| crystal | symmetry | system | functional | theoretical band gap [eV] | experimental value |
|---|---|---|---|---|---|
| BaGaGeH | P3m1 | (11-20) surface, 6.5 Å film | HSE06 | 0.47 | - |
| AuBa2Mg (11-20) | R3m | 9.5 Å thin film | HISS | 0.00 | - |
| hexagonal N3W2 | - | isolated sheet, 1L nanosheet | HSE12s | 0.00 | - |
| Bi3GaO6 | P21/c | - | HISS+SOC | 3.05 | - |
| ordered Hf2.5Ti0.5Rh2 (101) | P4/mmm | 9.6 Å thin film | GGA-PBEsol | 0.00 | - |
| GeIr | Pnma | - | HSE03 | 0.00 | band gap = 0 eV (a metal, no gap) |
| Ti6WIr5 | Cmmm | - | HSE06 | 0.00 | - |
| At3In | C2/m | - | rVV10 | 0.42 | - |
| Zr4Ta2C5 | C2/m | (010) surface, 9.7 Å film | LDA | 0.00 | - |
| CdMg5O6 | Cm | - | HSE06@PBE | 3.65 | - |
| B3CMo4Ta2 | Amm2 | - | r²SCAN | 0.00 | - |
| GeSi2Ti3Zr3 (10-10) | P-62m | 12.2 Å thin film | r²SCAN | 0.00 | - |
| Cr2Nb5V | C2 | - | HSE06 | 0.00 | - |
| CdZnO2 | Cmc21 | - | WC | 0.00 | - |
| Ag3F2Se (010) | Immm | 10.3 Å thin film | HSE03+SOC | 0.00 | - |
| AlAs2In2P (100) | I-4m2 | 4.2 Å thin film | HSE06 | 2.36 | - |